Computed values

At the HSE06@PBE level, Al$_{3}$NO$_{3}$ (R$\bar{3}$m) (uniaxial strain ∥ [0001]: +2%) shows a calculated min. direct gap of 5.687 eV.
At the HSE06@PBE level, GaIn$_{5}$P$_{6}$ (P3m1) (uniaxial strain ∥ [0001]: -1.5%) shows a calculated min. direct gap of 1.150 eV.
According to HSE06@PBE, ordered In$_{0.125}$Al$_{0.875}$N (P4/mmm) ((001) biaxial strain, ε = +2%) has a calculated min. direct gap of 4.464 eV.
According to HSE06@PBE, ordered Sn$_{0.5}$Si$_{0.5}$O$_{2}$ (Cmmm) has a calculated min. direct gap of 4.182 eV.
At the GLLB-SC level, MgZnO2 (R-3m) shows a calculated min. direct gap of 5.196 eV. Measurements on MgZnO2 (alloy, P63mc) find a band gap of 4.5 eV (film).
At the DFT-PBE level, Al$_{2}$InPAs$_{2}$ (Imm2) shows a calculated min. direct gap of 1.305 eV.
At the GW (G0W0 from PBE) level, Al$_{5}$GaN$_{6}$ (P3m1) shows a calculated min. direct gap of 4.980 eV.
According to rev-vdW-DF2, CdSnO2 (P4mm) has a calculated min. direct gap of 1.127 eV.